Mo2SSe2Te (No. 156) was studied in GW (G0W0@PBE) (remark: doubtful), where its computed smallest valence-to-conduction band gap at the same k-point equals 1.813 eV.
Within DFT (PBEsol), CrGe2S3 (No. 71) (uniaxial [001] strain of -2.4%) is found to have a V/N of 17.6 Å^3/atom.
ordered Ge0.75Si0.25 (No. 156) (+2.4% biaxial (0001) strain at constant perpendicular cell length) was studied in PBE0, where its computed E_gap equals 0.00 eV.
Within SevenNet-0 (machine-learned potential), TaVS5 (Amm2) is found to have a V/N of 23.5 Å^3/atom.
Within DFT (PBEsol), Sn3Ge3Si6N16 (No. 1) (ε_biax = -2.25% in the (010) plane) is found to have an E(ε) − E(0) of 14.65 meV/atom and an average in-plane stress (tensile positive) of -8.129 GPa.
Within PBE0@PBE, tetragonal barium peroxide ([001], [100] shear strain component = +3.6%) is found to have a computed E_gap of 4.74 eV.
CoBaF4 (No. 36) (ε_biax = +1% in the (001) plane) was studied in DFT-LDA, where its net magnetic moment μ equals 0.50 μB per atom.
TiRu3Al6 (Amm2) (at 5 GPa) was studied in PET-OMat-S (machine-learned potential), where its V/N equals 14.0 Å^3/atom.
Within DFT (PBE), manganese disilicide (No. 139) is found to have a lowest optical phonon frequency at Γ (imaginary shown as negative) of 267.9 cm⁻¹.
ZrGeO4 (P-421m) was studied in SevenNet-l3i5 (machine-learned potential), where its V/N equals 11.5 Å^3/atom. Experimentally, ZrGeO4 (I41/a) has a volume of 10.41 Å³/atom (diffraction).
Cu7Zn (P2/m) was studied in MACE-MPA-0 (machine-learned potential), where its polycrystalline shear modulus in the Voigt-Reuss-Hill approximation equals 43.58 GPa and its VRH-averaged elastic modulus E equals 117.1 GPa.
HfSnO4 (R-3m) was studied in r2SCAN meta-GGA, where its average electron effective mass equals 0.38 m₀.
Within PBE+U, VTi2Tl6F18 (No. 164) is found to have a V/N of 20.4 Å^3/atom.
Within PET-MAD-S 1.6 (machine-learned potential), Rb2LiRhBr6 (P-3m1) is found to have a bulk modulus of 13 GPa.
Within DFT (PBE), norsethite MgBaC2O6 (No. 167) (under an applied pressure of 16 GPa) is found to have a unit cell dimension a of 4.943 Å, a unit cell dimension c of 30.20 Å, a crystallographic density D_x of 4.391 g/cm³, a nearest-neighbor distance averaged over all atoms of 1.496 Å, a min. O–1NN distance of 1.281 Å and a longest O–neighbour distance in the first coordination sphere of 1.281 Å. In experiments on MgBaC2O6 (R-3c) at ambient pressure, a = 5.021, c = 33.581 Å (single crystal, 293 K, single-crystal X-ray diffraction). In experiments on MgBaC2O6 (norsethite, R32) at ambient pressure, the density is 3.837 g/cm³.
TiSi (Cmmm) was studied in PET-OMAD-S (machine-learned potential), where its V/N equals 14.1 Å^3/atom.
Chevrel-phase SnMo6S8 (uniaxial [0001] strain of +1.6%) was studied in DFT (PBEsol), where its mean strain normal to the load axis equals -0.579 %.
MnCdO2 (No. 12) (uniaxial [100] strain of +1.6%) was studied in DFT (PBE), where its maximum atom-resolved spin moment equals 4.341 μ_B, its E(ε) − E(0) equals 0.826 meV/atom and its applied uniaxial stress (σ > 0 for tension) equals 1.137 GPa.
Nb2W (No. 69) was studied in PET-OMat-S (machine-learned potential), where its formation energy from the elements equals -0.01 eV atom⁻¹.
Zn3V (No. 221) (ε_biax = -4.5% in the (001) plane) was studied in DFT (PBE), where its electronic density of states near the Fermi level (within about 0.2 eV) equals 0.494 states/eV per atom, its Fermi velocity averaged over the Fermi surface equals 3.570 10⁵ m/s, its E(ε) − E(0) equals 39.72 meV/atom and its average in-plane stress (tensile positive) equals -11.27 GPa.
Within PBE+D3(BJ), a two-dimensional (2D) nanosheet of antimony tritelluride (biaxial in-plane strain ε = +1%) is found to have an ionization potential (IP) of 4.97 eV.
Within rVV10, MoSeTe (No. 187) is found to have a lowest optical phonon frequency at Γ (imaginary shown as negative) of 23.45 cm⁻¹.
Within HSE06@PBE, ordered GeS0.5Se0.5 (No. 31) (ε_biax = -1.2% in the (010) plane) is found to have a computed smallest valence-to-conduction band gap at the same k-point of 1.502 eV. As measured, unstrained GeS0.5Se0.5 (alloy, Pnma) has a smallest direct gap of 1.38 eV (polarised absorption and photoreflectance).
BFN (No. 139) was studied in DFT (PBEsol) (remark: doubtful), where its total energy minus that of the P4/mmm configuration in which 33% of pairs are unlike equals -10.12 meV/atom.
HgZn2STe2 (P3m1) was studied in DFT (PBE), where its elastic tensor component C44 equals 16.65 GPa, its Poisson's ratio from the Hill-averaged bulk and shear moduli equals 0.324, its longitudinal wave velocity of the polycrystalline aggregate equals 3.325 km s⁻¹, its speed of sound (shear waves, polycrystal) equals 1.697 km s⁻¹ and its elastic-constant Debye temperature T_D equals 185.1 K.
ordered In0.5Ga0.5N (No. 115) was studied in PET-OMat-S (machine-learned potential), where its V/N equals 13.8 Å^3/atom.
Within DFT (PBE), ordered Mg0.2Zn0.8O (No. 160) is found to have an average electron effective mass of 0.18 m₀.
SnNi2Au (No. 225) was studied in LDA (VWN), where its electronic density of states near the Fermi level (within about 0.2 eV) equals 0.520 states/eV per atom and its Fermi velocity averaged over the Fermi surface equals 6.723 10⁵ m/s.
CuSn5O6 (No. 6) was studied in r2SCAN+D3(BJ), where its crystallographic density D_x equals 6.126 g/cm³, its nearest-neighbor distance averaged over all atoms equals 2.102 Å, its unit cell dimension a equals 5.973 Å, its cell length b equals 3.920 Å, its unit cell dimension c equals 8.744 Å and its cell angle beta (conventional cell) equals 94.35 degrees.
Within rigid-ion Morse (force field), tetragonal BaTiO3 (P4mm) (+1.2% uniaxial strain along [001]) (remark: doubtful) is found to have an E(ε) − E(0) of 0.749 meV/atom and an applied uniaxial stress (σ > 0 for tension) of 1.513 GPa.
Pb3Si3N8 (No. 174) was studied in DFT (PBEsol) (remark: doubtful: the gap is so narrow that the bands may be crossed or inverted), where its computed E_gap equals 0.10 eV.
LaBa2SbO6 (No. 148) (+2% biaxial (0001) strain at constant perpendicular cell length) was studied in r2SCAN meta-GGA (remark: doubtful), where its hole effective mass (harmonic mean over directions) equals 5.249 m₀.